Task: estimate the r2SCAN meta-GGA result for Sb substituting for Al (4-fold site) in sillimanite (Al2SiO5) (space group Pnma) (1 in 8).
Answer: computed largest Eg near the Fermi energy 3.221 eV and computed HOMO-LUMO energy gap ΔEHL 3.221 eV
In the lab, undoped Al2SiO5 (Pnma) shows a band gap of 9.1 eV (single crystal, XPS valence edge plus core-level electron energy loss onset).

Q: What does BEEF-vdW give for tetragonal Ti₂Cd₂TlCs₃O₈ (space group #81)?
A: The median of the optical transition energies is 6.846 eV.

Task: estimate the PET-MAD-S 1.6 (machine-learned potential) result for the (0 0 1) face of orthorhombic Rh₂B (space group #58) (9.4 Å thin film).
Answer: E_surf 2.7 J/m²

Q: What does r2SCAN+rVV10 give for Zn substituting for W in tetragonal WO3 (space group P4/ncc) (1 in 8)?
A: The substitutional energy is 11.5 eV.

Task: estimate the vdW-DF2 result for the (1 1 0) face of monoclinic PbAg₂Br₄ (space group #12) (12.7 Å thin film).
Answer: computed smallest direct gap 2.393 eV

Q: What does r2SCAN+rVV10 give for the (1 1 0) face of tetragonal CuTiHf (space group #129) (4.3 Å thin film)?
A: The electron work function is 4.1 eV.

Q: What does HSE06 hybrid DFT give for the (1 1 0) face of orthorhombic Cu₂SiS₃ (space group #36) (5.4 Å thin film)?
A: The E_surf is 0.4 J/m².

Task: estimate the PET-OMAD-S (machine-learned potential) result for hexagonal Al₂InC (space group #194).
Answer: heat of formation 0.1 eV/atom